tetragonal Sr3HfVO7 [No. 107] by DFT-PBEsol => density 6.234 g/cc, average nearest-neighbor distance ⟨d_NN⟩ 2.107 Å, lattice parameter a 3.978 Å, c 20.34 Å, mean distance d_avg of the 6 nearest atoms from the V site 1.958 Å
orthorhombic ordered AlSb0.5As0.5 [No. 31] by MACE-MPA-0 (machine-learned potential) => θ_D from elastic constants 298.8 K
orthorhombic Sn2AsBr [No. 31] by rev-vdW-DF2 (remark: doubtful) => c 4.869 Å
ZnAl2 [I4/mmm], at 4 GPa by revPBE => volume 16 Å³/atom
trigonal Sc2BN3 [No. 164] by MACE-MPA-0 (machine-learned potential) => lowest q = 0 optical phonon frequency ν_opt (minus sign if imaginary) -528.3 1/cm
rhombohedral ordered AlAs0.2Sb0.8 [No. 160], (0001) in-plane biaxial strain of +2%, no out-of-plane cell relaxation by DFT-PBEsol => theoretical minimum direct energy gap 0.301 eV
trigonal RuZr2N3 [No. 164] by DFT-PBE => density 8.041 g/cc, average nearest-neighbor distance ⟨d_NN⟩ 2.219 Å, lattice parameter a 3.290 Å, c 7.172 Å, mean distance d_avg of the 6 nearest atoms from the Ru site 2.153 Å
In3GaTe4 [P3m1] by PBE+D3 (remark: doubtful: it includes the strain energy of another functional's geometry) => ΔE_f -0.3 eV/atom
rocksalt magnesium oxide by DFT (LDA) => average ε_∞ 3.189, static refractive index n(0) averaged over directions 1.786, n_e − n_o 0.000; vs experimental value: electronic permittivity = 3.01 (295 K, from oscillator fit to reflectance, infrared reflectance), refractive index = 1.74 (periclase, visible light)
orthorhombic NbWAl6 [No. 65] by rSCAN => near-Fermi-level density of states (DOS, window half-width ≈ 0.2 eV) 0.353 states/eV per atom
Li2GaAlO4 [C2/m], -1.5% biaxial strain in the (010) plane by PET-OMAD-S+D3(BJ) (machine-learned potential) => volume 8 Å³/atom
ZrTe2, sheet, +0.75% biaxial strain in its plane by DFT-PBEsol => near-Fermi-level density of states (DOS, window half-width ≈ 0.2 eV) 0.324 states/eV per atom, total energy per atom referenced to zero strain 1.075 meV/atom, mean in-plane stress (σ_xx + σ_yy)/2 (negative in compression) 0.421 N/m
tetragonal BaCrSb2 [No. 139], 4 GPa by optB88-vdW => theoretical band-gap energy 0.0 eV
rhombohedral AgAsNF [No. 160] by HSE06@PBE => theoretical band-gap energy 1.7 eV
hexagonal MoReSe4 [No. 187] by DFT-PBE => near-Fermi-level density of states (DOS, window half-width ≈ 0.2 eV) 0.558 states/eV per atom
delta2-molybdenum mononitride, -2.4% strain applied along the [0001] axis by PET-MAD-S 1.6 (machine-learned potential) => volume 10 Å³/atom; vs experimental value: unstrained MoN (P63mc): volume = 10.01 Å³/atom (diffraction)
cubic cesium hexachlorobismuthate(III) [No. 225] by HSE06@PBE => theoretical minimum direct energy gap 4.862 eV
orthorhombic Al6P2AsSb3 [No. 25] by PBE+D4 => volume 25 Å³/atom
rhombohedral CoCuAl2 [No. 160] by PET-OMat-S (machine-learned potential) => lowest q = 0 optical phonon frequency ν_opt (minus sign if imaginary) 101.3 1/cm
rhombohedral LaZrBr2 [No. 160] by PBE+D3(BJ) => Fermi-surface average of v_F 1.004 10⁵ m/s
GaAlO3 [R3], +3% biaxial strain in the (0001) plane by DFT-PBEsol => theoretical minimum direct energy gap 3.425 eV; vs experimental value: GaAlO3 (alloy, R-3c): band gap = 6.45 eV (film, XPS energy-loss onset)
orthorhombic HfScW2Mo2 [No. 44] by PET-MAD-S 1.6 (machine-learned potential) => volume 18 Å³/atom
orthorhombic In2GaP2As [No. 44] by DFT-PBEsol => Hill-averaged shear modulus G_H 35.57 GPa, Young's modulus (Voigt–Reuss–Hill average) 90.80 GPa, Poisson's ratio ν_H in the Hill approximation 0.276, Vickers hardness H_V from an empirical formula 5.371 GPa, longitudinal wave velocity of the polycrystalline aggregate 4.823 km/s
tetragonal ordered AlP0.8As0.2 [No. 82], -2.4% strain applied along the [001] axis by PET-MAD-S 1.6 (machine-learned potential) => volume 21 Å³/atom